MnCoGe in P6₃/mmc, No. 194, (10-10) slab, 13.9 Å film by DFT-r2SCAN -> density of states within about 0.2 eV of the Fermi level 0.471 states/eV per atom, spin polarisation near the Fermi level 7.15 %, largest spin moment on one atom 3.728 μB
InGaAl4As6 in P3m1, neutral Al-on-As antisite (site 2 of 6), 48-atom cell, from the pure elements by DFT-r2SCAN (remark: doubtful) -> formation energy 3.80 eV
Ga7AlTe3Se5 in P3m1, Cl substituting for Se (site 4 of 5), 6.67% Cl by r2SCAN+D3(BJ)-ATM (remark: doubtful) -> net spin moment of the cell 0.271 μB, largest spin moment on one atom 0.024 μB
Fe₃S in I-4, No. 82 by DFT-HSE06 -> density of states within about 0.4 eV of the Fermi level 0.324 states/eV per atom, spin polarisation near the Fermi level -80.20 %, largest spin moment on one atom 3.026 μB
hcp nickel in P6₃/mmc, No. 194, substitutional gallium dopant, 1 in 36 by DFT-PBEsol -> substitution energy -1.14 eV
AgAlSe₂ (silver aluminium selenide) in R-3m, No. 166 by DFT-r2SCAN -> volume 23.1 Å³ per atom [measured: AgAlSe2 (I-42d): volume = 23.83 Å³/atom (diffraction)]
Sn₄BiTe₅ in I4/m, No. 87, (110) slab, 21.1 Å film by optB86b-vdW (remark: doubtful) -> density of states within about 0.2 eV of the Fermi level 0.464 states/eV per atom
HfCo₂Al₅ in I4/mmm, No. 139, cobalt-site gold, 1 in 8 by MACE-MPA-0 (machine-learned potential) -> substitution energy 0.78 eV
HfZr₄Zn in P4/mmm, No. 123, (110) slab, 4.4 Å film by DFT-r2SCAN -> mean distance to the nearest neighbour 2.873 Å, distance between the film's outermost nuclei 2.122 Å, shortest distance between two atoms 2.802 Å
Y₂C₂Se in P-1, No. 2, carbon-site boron (site 2 of 2), 1 in 12 by DFT-PBEsol -> substitution energy 0.49 eV
AlB₃P₃As in Pm, No. 6, arsenic-site silicon, 1 in 8 by optB88-vdW (remark: doubtful: it includes the strain energy of another functional's geometry) -> substitution energy 0.69 eV
Cs₂KHSe₂O₈ in C2/m, No. 12 by DFT-HSE06 -> calculated band gap 6.09 eV